| compound | symmetry | method | theoretical band gap [eV] | measured |
|---|---|---|---|---|
| monoclinic MgICl | C2/m | hybrid DFT (HSE06) | 4.74 | - |
| tetragonal AgZnPS4 | I-4 | hybrid DFT (HSE06) | 3.56 | AgZnPS4 (Pna21): band gap 2.76 eV (powder, optical gap) |
| triclinic AgOsOCl4 | P-1 | hybrid DFT (HSE06) | 0.00 | - |
| monoclinic Ba2Ir3Al9 | C2/c | DFT (r2SCAN) | 0.00 | - |